DFT results

We ran r2SCAN+rVV10 on S replacing Te (S_Te) (3-fold site) in In3 Te4 (space group #166) (1 in 16) and found that its density of states within about 0.4 eV of the Fermi level is 0.223 states/eV per atom.
When Co8 Fe5 Ni2 Ru1 (space group #42) is calculated with PBEsol, the density is 9.302 g/cm³, the mean distance to the nearest neighbour is 2.454 Å, the lattice constant a is 6.968 Å, the lattice constant b is 6.986 Å, the lattice constant c is 14.22 Å and the mean distance from Fe to its 12 nearest neighbours is 2.486 Å.
We ran r2SCAN+SOC on the (11-20) surface of SrMg2Pt (space group R3m) (13.8 Å film) and found that its work function is 3.06 eV.
We ran PBEsol on a neutral F interstitial in K2Li3Br5 (space group C2/m) (30-atom cell) and found that its net spin moment of the cell is 1 μB and its largest spin moment on one atom is 0.345 μB.
We ran HISS on the As4 Be1 Mg1 Sn2(100) surface (space group #82) (8.7 Å film) and found that its ionization energy is 4.97 eV.
We ran HSE06 on Ba2 S1 Se3 Si1 (space group #11) and found that its formation energy is -1.67 eV/atom.
When Au2 Hf1 Pd1 (space group #59) is calculated with r2SCAN, the formation energy is -0.65 eV/atom.
We ran MACE-MPA-0 (machine-learned potential) on a neutral Ge vacancy (V_Ge) in Ge1 O8 Si2 Sn1 (space group #10) (48-atom cell, from the pure elements) and found that its formation energy is 9.78 eV.
Experiment gives Ge (P43212) a volume of 20.45 Å³/atom (diffraction). When Ge (space group #96) is calculated with GFN1-xTB (tight binding), the volume is 22.4 Å³/atom.
When Pt replacing Pd (Pt_Pd) (12-fold site) in Al2 Pd5 (space group #15) (1 in 20) is calculated with PBEsol, the substitution energy is -0.10 eV.
When C6 In3 Tl5 (space group #6) is calculated with PET-MAD-S 1.6 (machine-learned potential), the volume is 18.5 Å³/atom.
When Li substituting for Ag (12-fold site) in Sr2Pt5Ag5 (space group Pmmm) (1 in 10) is calculated with PBEsol, the substitution energy is -0.61 eV.
When Ag1 I1 Te1 (space group #12) is calculated with LAK, the hole mass (harmonic mean over directions) is 1.770 m_e.
We ran PET-OMat-S (machine-learned potential) on a neutral Ni antisite on the P site (Ni_P) in Ni4 P4 Ti5 (space group #2) (26-atom cell, from the pure elements) and found that its formation energy is 2.77 eV.
When Pd replacing Ta (Pd_Ta) (7-fold site) in B4 Ta3 (space group #71) (1 in 15) is calculated with HSE06, the substitution energy is 2.40 eV.
When In2 O4 Pb1 (space group #12) is calculated with MACE-MPA-0 (machine-learned potential), the volume is 16.7 Å³/atom.
We ran r2SCAN on the β-NaN₃(101̄0) surface (7.4 Å film) and found that its ionization energy is 3.98 eV.
When Al1 In3 N2 P2 (space group #8) is calculated with r2SCAN, the lattice constant a is 13.98 Å, the lattice constant b is 3.678 Å, the lattice constant c is 6.530 Å, the density is 5.121 g/cm³, the mean distance to the nearest neighbour is 2.191 Å and the mean distance from In to its nearest neighbour is 2.196 Å.
We ran GW (G0W0 from PBE) on the Ag1 Mn1 O4(010) surface (space group #14) (4.2 Å film) and found that its computed smallest direct gap is 3.541 eV.
We ran HSEsol on Ni replacing Cu (Ni_Cu) in Cs1 Cu4 S3 (space group #123) (1 in 16) and found that its density of states within about 0.4 eV of the Fermi level is 0.287 states/eV per atom, its spin polarisation near the Fermi level is 14.09 %, its net spin moment of the cell is 0.805 μB and its largest spin moment on one atom is 1.377 μB.
When ZrNb2WS8 (space group Pmm2) is calculated with r2SCAN+D3(BJ), the density of states within about 0.4 eV of the Fermi level is 0.489 states/eV per atom.
When the Bi2 Pd1 Y6(101̄0) surface (space group #189) (14.5 Å film) is calculated with r2SCAN, the density of states within about 0.2 eV of the Fermi level is 1.130 states/eV per atom.
When Ti6CrIr5 (space group Cmmm) is calculated with HSEsol, the density of states within about 0.4 eV of the Fermi level is 0.527 states/eV per atom.
When Cd replacing In (Cd_In) in Ag1 In1 Mg2 Te4 (space group #121) (1 in 5) is calculated with r2SCAN, the lattice constant a is 6.505 Å, the lattice constant c is 12.81 Å, the mean distance from the doped site to its 4 nearest neighbours is 2.827 Å and the change in volume per atom is -0.154 %.